DFT results

alpha-titanium(III) oxide was studied in GGA-PBEsol (remark: doubtful), where its DOS near EF (about ±0.2 eV) equals 0.407 states/eV per atom.
Within r²SCAN, dyscrasite (Ag3Sb) [Pmm2, orthorhombic] (+0.5% biaxial strain parallel to (001)) is found to have a DOS near EF (about ±0.2 eV) of 0.286 states/eV per atom, an avg. Fermi velocity vF of 9.371 10⁵ m/s, an E_strain of 0.313 meV per atom and a half-trace of the in-plane stress tensor (compression negative) of 0.460 GPa.
rhombohedral HfZr4CN4 [R-3m, rhombohedral] (+3% [0001] uniaxial strain) was studied in DFT-LDA, where its DOS near EF (about ±0.2 eV) equals 0.290 states/eV per atom, its E_strain equals 11.15 meV per atom and its stress along the uniaxial loading direction (positive for tension) equals 10.49 GPa.
ZrWSi2 [Pmmm] (at 3 GPa) was studied in GGA-PBE, where its DOS near EF (about ±0.2 eV) equals 0.552 states/eV per atom and its avg. Fermi velocity vF equals 5.443 10⁵ m/s.
Within r²SCAN, hexagonal RuCrCN [P6_3mc, hexagonal] is found to have a DOS near EF (about ±0.2 eV) of 0.677 states/eV per atom.
Within PBE+D3(BJ), trigonal VSnSe4 [P-3m1, trigonal] (+0.75% biaxial strain parallel to (0001)) is found to have a DOS near EF (about ±0.2 eV) of 0.468 states/eV per atom, a spin polarisation of the electronic states near the Fermi level of 71.72 %, a max. atomic spin moment ms of 1.315 μ_B, an E_strain of 0.931 meV per atom and a half-trace of the in-plane stress tensor (compression negative) of 0.817 GPa.
tetragonal Ta2Co [I4/mcm, tetragonal] was studied in GGA-PBE, where its DOS near EF (about ±0.2 eV) equals 0.828 states/eV per atom.
trigonal TiMoN2 [P3m1, trigonal] was studied in GGA-PBE, where its DOS near EF (about ±0.2 eV) equals 0.440 states/eV per atom and its avg. Fermi velocity vF equals 2.427 10⁵ m/s.
Within r²SCAN, orthorhombic Pd2SiGe [Pmc2_1, orthorhombic] is found to have a DOS near EF (about ±0.2 eV) of 0.266 states/eV per atom.
Within GGA-PBEsol, hexagonal Mo2NbN3 [P-6, hexagonal] is found to have a DOS near EF (about ±0.2 eV) of 0.781 states/eV per atom.
trigonal TiSn2S3Se3 [P3m1, trigonal] (-2.4% biaxial strain parallel to (0001)) was studied in rev-vdW-DF2, where its DOS near EF (about ±0.2 eV) equals 0.104 states/eV per atom, its E_strain equals 12.49 meV per atom and its half-trace of the in-plane stress tensor (compression negative) equals -3.600 GPa.
orthorhombic BaCaAu2Si2 [Pmm2, orthorhombic] was studied in SCAN, where its DOS near EF (about ±0.2 eV) equals 0.550 states/eV per atom.
Within GGA-PBEsol, orthorhombic Cs4Si3Se3 [Fmm2, orthorhombic] (in the unit cell of Cs4Si3Te3) is found to have a DOS near EF (about ±0.2 eV) of 0.297 states/eV per atom.
rhombohedral Al2PBr [R-3m, rhombohedral] was studied in DFT-LDA, where its DOS near EF (about ±0.2 eV) equals 0.433 states/eV per atom.
Within PBE+D3(BJ), 3R-niobium disulfide [R3m, rhombohedral] (+1.5% [0001]/[11-20] shear strain) is found to have a DOS near EF (about ±0.2 eV) of 0.858 states/eV per atom, an avg. Fermi velocity vF of 2.494 10⁵ m/s, an E_strain of 0.167 meV per atom and a shear stress component of 0.198 GPa.
Within GGA-PBEsol, trigonal PbAlGeH [P3m1, trigonal] is found to have a DOS near EF (about ±0.2 eV) of 0.120 states/eV per atom.
Within revPBE, orthorhombic TiNbGe2Si2 [F222, orthorhombic] (under uniaxial strain of +2% in the [010] direction, other dimensions fixed) is found to have a DOS near EF (about ±0.2 eV) of 0.291 states/eV per atom.
CdGeP2 [R3m] (+3% biaxial strain in the (0001) plane) was studied in GGA-PBEsol, where its DOS near EF (about ±0.2 eV) equals 0.240 states/eV per atom, its avg. Fermi velocity vF equals 3.451 10⁵ m/s, its E_strain equals 14.61 meV per atom and its half-trace of the in-plane stress tensor (compression negative) equals 3.444 GPa.
monoclinic AgCuS2 [P2_1/c, monoclinic] was studied in GGA-PBE, where its DOS near EF (about ±0.2 eV) equals 0.394 states/eV per atom.
hexagonal tantalum phosphide [P-6m2, hexagonal] was studied in SCAN, where its DOS near EF (about ±0.2 eV) equals 0.138 states/eV per atom.
Within PW91, cubic KLaFeBiO6 [F-43m, cubic] (remark: doubtful) is found to have a DOS near EF (about ±0.2 eV) of 0.329 states/eV per atom and a spin polarisation of the electronic states near the Fermi level of -81.95 %.
A 2D form of yttrium monochloride was studied in GGA-PBEsol, where its DOS near EF (about ±0.2 eV) equals 1.569 states/eV per atom.
Within WC, rhombohedral CoNi3 [R-3m, rhombohedral] (under uniaxial strain of -1.5% in the [0001] direction, other dimensions fixed) is found to have a DOS near EF (about ±0.2 eV) of 1.207 states/eV per atom, an avg. Fermi velocity vF of 2.968 10⁵ m/s, a spin polarisation of the electronic states near the Fermi level of -72.81 % and a max. atomic spin moment ms of 1.657 μ_B. In experiments on unstrained CoNi3 (alloy, Fm-3m), the ordered moment is 1.9 μB (for Co, neutron diffuse scattering).
tetragonal ZnCdO2 [P4/mmm, tetragonal] (+3.6% biaxial strain parallel to (100)) was studied in DFT-LDA, where its DOS near EF (about ±0.2 eV) equals 0.078 states/eV per atom, its E_strain equals 23.42 meV per atom and its half-trace of the in-plane stress tensor (compression negative) equals 9.142 GPa.